Au$_4$CaSb (F$\bar{4}$3m)
functional: GGA-PBEsol
density of states within about 0.2 eV of the Fermi level: 0.356 states/eV per atom
shear modulus (Hill average): 28.56 GPa
Young's modulus (Hill average): 78.97 GPa
elastic constant C11: 140.2 GPa
elastic constant C12: 98.40 GPa
elastic constant C44: 35.17 GPa

LaCaNaBr$_6$ (P3)
functional: r2SCAN meta-GGA
static dielectric constant: 11.5

SnHgSe2 (R3m)
functional: PET-MAD-S 1.6 (machine-learned potential)
formation energy: -0.22 eV/atom

Al$_2$RhRu$_2$Ti (Cmmm), +2.4% [010] uniaxial strain
functional: GGA-PBEsol
calculated band gap: 0.00 eV

InSi$_2$ (R$\bar{3}$m)
functional: DFT-LDA
calculated band gap: 0.00 eV

GaAl2SbP2 (Cm)
functional: HSE06 hybrid DFT
remark: doubtful
hole mass (harmonic mean over directions): 0.391 m_e

AgAu$_5$Si (P4/mmm)
functional: r2SCAN+rVV10
remark: doubtful
density of states within about 0.2 eV of the Fermi level: 0.317 states/eV per atom

BaSiF$_6$ (Fm$\bar{3}$m)
functional: r2SCAN+D3(BJ)
mean electron effective mass: 0.63 m_e

GaAl4As4P (I-4m2)
functional: GGA-PBEsol
calculated smallest direct gap: 1.340 eV

AuSrP (P$\bar{6}$m2)
functional: HISS
volume: 23.0 Å³/atom

chalcopyrite ZnSnAs2 (I-42d)
functional: mBEEF
formation energy: -0.23 eV/atom
experiment: formation enthalpy -58.6 kJ/mol

AlNiCo$_2$ (P4/mmm), 12 GPa
functional: MACE-MPA-0 (machine-learned potential)
remark: doubtful: it relaxed to a cell whose proportions differ from the given one's by over 8%
volume: 10.7 Å³/atom

9R-RuBaO$_3$, -1.2% [11$\bar{2}$0] uniaxial strain
functional: HSE06 hybrid DFT
energy relative to the unstrained cell: 0.907 meV/atom
uniaxial stress, positive in tension: -1.760 GPa

NaCl-type InTe, (111)-plane biaxial strain: -1.2%
functional: WC
calculated band gap: 0.00 eV
experiment: unstrained InTe (I4/mcm): band gap 0.22 eV (polycrystal, optical absorption)

Ge (Cmcm)
functional: optB88-vdW
volume: 21.2 Å³/atom
experiment: Ge (Fd-3m): volume 22.63 Å³/atom (298 K, diffraction)

Sc2NiPd (P4/mmm)
functional: rMS-RPBEl
mean Fermi velocity: 6.018 10⁵ m/s

ZrTa$_2$Mg (P4mm)
functional: PET-MAD-S 1.6 (machine-learned potential)
volume: 20.1 Å³/atom

Zn$_3$CoMg$_2$ (R$\bar{3}$m)
functional: r2SCAN+rVV10
formation energy: -0.11 eV/atom

HgTe (F$\bar{4}$3m), (001)-plane biaxial strain: -2.4%
functional: CAM-B3LYP
calculated band gap: 2.13 eV
experiment: unstrained HgTe (F-43m): band gap 0.0 eV (300 K)

HfInSeS (R3m)
functional: HSE06 hybrid DFT
remark: doubtful: it includes the strain energy of another functional's geometry
formation energy: -1.14 eV/atom

TaHfSi$_2$ (P4/mmm)
functional: HSE06 hybrid DFT
remark: doubtful: it includes the strain energy of another functional's geometry
formation energy: -0.25 eV/atom

Ti4CuAlN2 (P-6m2)
functional: GGA-PBEsol
lowest optical phonon at the zone centre (negative if imaginary): 75.07 cm⁻¹
resistivity from phonons at 300 K (in the basal plane): 42.46 μΩ cm
resistivity from phonons at 300 K (along c): 75.91 μΩ cm
electron-phonon coupling constant λ: 0.503
electrons' mean free path at 300 K: 3.728 nm

Ga$_2$HfMg (P4/mmm)
functional: LAK
formation energy: -0.33 eV/atom

orthorhombic Cu$_2$GeSe$_3$, +1% biaxial (001) strain at constant perpendicular cell length
functional: PET-MAD-S 1.6 (machine-learned potential)
lowest optical phonon at the zone centre (negative if imaginary): 56.69 cm⁻¹